LaRhGe3 (I4mm): theory against experiment

Superconducting temperature
- calculated, r²SCAN, by McMillan's formula: 0.17 K
- calculated, r²SCAN, by Allen and Dynes formula: 0.17 K
- calculated, r²SCAN: 0.14 K
- lab: 0.39 K (by heat capacity, on a single crystal)

Lattice constant c
- calculated, GGA-PBE: 10.15 Å
- calculated, GGA-PBEsol: 10.02 Å
- calculated, r²SCAN: 10.08 Å
- lab: 10.049 Å (body-centred tetragonal, non-centrosymmetric, 300 K, powder XRD)
- lab: 10.046 Å (300 K, neutron powder diffraction)

Band gap
- calculated, rSCAN: 0.00 eV
- calculated, PBE+SOC: 0.00 eV
- calculated, r²SCAN: 0.00 eV
- calculated, vdW-DF-C09: 0.00 eV
- calculated, DFT-LDA: 0.00 eV
- calculated, LAK: 0.00 eV
- calculated, SCAN: 0.00 eV
- calculated, mBEEF: 0.00 eV
- calculated, GGA-PBE: 0.00 eV
- calculated, HSE: 0.00 eV
- calculated, optB88-vdW: 0.00 eV
- calculated, GGA-PBEsol: 0.00 eV
- calculated, WC: 0.00 eV
- calculated, rev-vdW-DF2: 0.00 eV
- lab: 0 eV (a metal, no gap)